First-principles data

* Cd3FeO5 (space group No. 1): r2SCAN+U formation energy -1.23 eV/atom
* Eu3O4Br (space group No. 63): PBE formation energy -2.69 eV/atom [measured: formation enthalpy -2500 kJ/mol (give or take 0.028, at 298 K, from vapour pressures by Knudsen effusion)]
* CaThF6 (space group Cmmm): r2SCAN formation energy -4.38 eV/atom
* calcium gadolinium oxoborate (space group No. 8): PBE formation energy -2.98 eV/atom
* N2S5O7 (space group No. 1), spin polarization neglected: r2SCAN+D4 formation energy -0.56 eV/atom
* Ba3Hf2O7 (space group No. 139), spin polarization neglected: HSE06 formation energy -3.33 eV/atom
* B9P11 (space group No. 6): r2SCAN+rVV10 formation energy -0.33 eV/atom
* Eu2ZnTiO6 (space group No. 146): r2SCAN formation energy -2.89 eV/atom
* YMn2Ge2 (space group No. 139): r2SCAN formation energy -0.58 eV/atom
* La4Bi3 (space group I-43d): r2SCAN formation energy -1.12 eV/atom
* MnPdAs (space group F-43m): r2SCAN+rVV10 formation energy -0.39 eV/atom
* LiNbO3-type PbZnO3 (space group No. 161): r2SCAN formation energy -1.22 eV/atom
* CsFePdF6 (space group No. 74): r2SCAN+U formation energy -2.38 eV/atom
* NaLi2BeAlS4 (space group No. 4), spin polarization neglected: r2SCANh formation energy -1.40 eV/atom
* PmAu2Bi (space group No. 225): r2SCAN formation energy -0.65 eV/atom
* Tl2Mg2Pt3Se6 (space group R-3m): r2SCAN+rVV10 formation energy -0.78 eV/atom
* KPdRhF6 (space group No. 47): r2SCAN formation energy -1.92 eV/atom
* SiPN3 (space group No. 12): r2SCAN formation energy -0.72 eV/atom
* Li4FeO5 (space group No. 2): r2SCAN+U formation energy -1.70 eV/atom
* GdRu3Si2 (space group No. 191): r2SCAN formation energy -0.68 eV/atom
* dirubidium uranium hexafluoride (space group No. 63): r2SCAN formation energy -3.65 eV/atom
* platinum disulphide (space group No. 61): r2SCAN+D4 formation energy -0.39 eV/atom [measured: PtS2 (P-3m1): formation enthalpy -110.5 kJ/mol (298 K)]
* Cs6InSb3 (space group P21/m): PBE formation energy -0.44 eV/atom
* Rb2Tl2In (space group I4/mmm): r2SCAN+rVV10 formation energy -0.13 eV/atom
* CrSO4 (space group No. 15): r2SCAN+rVV10 formation energy -1.67 eV/atom
* Mn3Co3As2S (space group No. 189): PBE formation energy -0.22 eV/atom
* Rb2ZnPdF6 (space group No. 225): r2SCAN formation energy -2.47 eV/atom
* CaBi2Te2S2 (space group No. 166): rev-vdW-DF2 formation energy -0.84 eV/atom
* cementite-type triiron boride: r2SCAN formation energy -0.16 eV/atom
* Tl3ScF6 (space group No. 2): r2SCAN formation energy -2.85 eV/atom
* MoHg2P2S2 (space group No. 156): r2SCAN formation energy -0.40 eV/atom
* copper(I) perrhenate (space group No. 82): r2SCAN formation energy -1.40 eV/atom